Electronic dielectric constant: calculated and measured

hexagonal La2O2S: calculated: HSE06 hybrid DFT 4.6; DFT (PBEsol) 5.381; r2SCAN meta-GGA 4.87 | experiment: 4.67
wurtzite GaN: calculated: r2SCAN meta-GGA 5.423; DFT (PBE) 5.984; HSE06 hybrid DFT 5.13 | experiment: 5.5; 5.4 (wurtzite); 5.35 (hexagonal, 298 K); 5.47 (wurtzite, 300 K)
alpha-TeI: calculated: r2SCAN+rVV10 shifted to the HSE06 gap 10.3 | experiment: 12 (α)
gamma-AgI: calculated: DFT-LDA 5.93; PBE0 4.22; HSE06 hybrid DFT 4.27 | experiment: 4.72 (zinc blende)
BaAl2O(BO3)2 (R32): calculated: DFT (PBE) 2.498; HSE06 hybrid DFT 2.34; r2SCAN meta-GGA 2.4 | experiment: 2.3 (along c, square of the refractive index at the longest measured wavelength)
spinel CdCr2O4 (Fd-3m): calculated: DFT (PBEsol) 6.47; HSE06 hybrid DFT 4.48; DFT (PBE) 6.15 | experiment: 4.6 (cubic spinel, single crystal, infrared reflectivity fit)
Gd2O3 (Ia-3): calculated: HSE06 hybrid DFT 3.73; r2SCAN shifted to the HSE06 gap 3.82; DFT (PBEsol) 4.53 | experiment: 4.41 (square of refractive index); 4.4 (square of refractive index)
pyrite FeS2 (Pa-3): calculated: DFT (PBE) 20.4; r2SCAN meta-GGA 15.1; PBE0 9.38 | experiment: 21.32 (infrared reflectivity oscillator fit)
rock-salt KBr: calculated: DFT-LDA 2.659; r2SCAN meta-GGA 2.445; PBE0 2.39 | experiment: 2.33 (NaCl structure, square of refractive index)
V2O5 (Pmmn): calculated: HSE06 hybrid DFT 3.97 | experiment: 4
rock-salt AgBr: calculated: PBE0 4.74; DFT (PBEsol) 6.502; DFT (PBE) 5.881 | experiment: 4.68; 4.62 (NaCl type); 4.6 (from n squared); 4.5
CaSO4 (Cmcm): calculated: r2SCAN meta-GGA 2.45 | experiment: 2.5 (anhydrite, polycrystal, at optical frequencies)
tetragonal perovskite BaTiO3: calculated: DFT-LDA 6.282; HSE06 hybrid DFT 4.91; DFT (PBEsol) 6.206 | experiment: 5.76 (square of refractive index)
α-MnS (Fm-3m): calculated: HSE06, on the structure from r2SCAN+rVV10 7.09; HSE06 hybrid DFT 7.02; r2SCAN and HSE06 7.02 | experiment: 6.8 (powder, analysis of reststrahlen reflectance); 6.2 (α)
cubic perovskite BaSnO3: calculated: HSE06 hybrid DFT 4.1; r2SCAN meta-GGA 4.35; DFT (PBE) 5.21 | experiment: 3.39 (cubic perovskite, single crystal); 3.3 (cubic perovskite, single crystal)
diamond (C): calculated: HSE06 hybrid DFT 5.58; PBE0 5.54; DFT (PBEsol) 5.868 | experiment: 5.7; 5.76 (diamond, square of refractive index); 5.9 (diamond)